Within r²SCANh, tetragonal lead(II) titanate (uniaxial [110] strain of +4.5%) is found to have a computed E$_{gap}$ of 2.64 eV.
Within PBEsol, trigonal Al$_{3}$As$_{2}$Sb in P3m1, no. 156 is found to have a computed E$_{gap}$ of 0.68 eV.
LaYAl2O6 in Imm2 (+5.4% shear strain between [001] and [100]) was studied in HSE06@PBE, where its computed E$_{gap}$ equals 6.05 eV.
trigonal AlBN$_{2}$ in P3m1, no. 156 ((0001) plane strained biaxially by -4.5%, remaining dimensions unchanged) was studied in GW (G0W0@PBEsol), where its computed E$_{gap}$ equals 4.76 eV.
hexagonal Ba$_{6}$GeN$_{2}$Te in P-6m2, no. 187 was studied in HSE06@PBE (remark: doubtful: the step to a band edge, which was taken from another method's bands, may not hold here), where its computed E$_{gap}$ equals 0.67 eV.
Zn2TeSe in P-6m2 was studied in PBEsol, where its computed E$_{gap}$ equals 0.00 eV. Experiment gives ZnSe0.5Te0.5 (alloy, F-43m) a band gap of 2.12 eV.
HfPtS4 in P2/m was studied in SCAN, where its computed E$_{gap}$ equals 0.90 eV.
ZrTiO4 in P4/mmm was studied in HSEsol, where its computed E$_{gap}$ equals 2.67 eV. Measurements on ZrTiO4 (alloy, Pbcn) find a band gap of 3.65 eV (diffuse reflectance at room temperature).
Within HSE06@PBE, trigonal K$_{2}$AgI$_{3}$ (potassium silver iodide) in P-3m1, no. 164 is found to have a computed E$_{gap}$ of 3.59 eV.
Within PBEsol, Ni3Sn2Sb2 in Cm (-1.5% biaxial strain in the (001) plane) is found to have a computed E$_{gap}$ of 0.00 eV.
monoclinic MoV$_{3}$O$_{8}$ (molybdenum vanadium oxide) in C2/m, no. 12 ((001) plane strained biaxially by +1.5%, remaining dimensions unchanged) was studied in HSE06, where its computed E$_{gap}$ equals 0.00 eV.
Within PBE+SOC, trigonal NbHfCN in P3m1, no. 156 is found to have a computed E$_{gap}$ of 0.00 eV.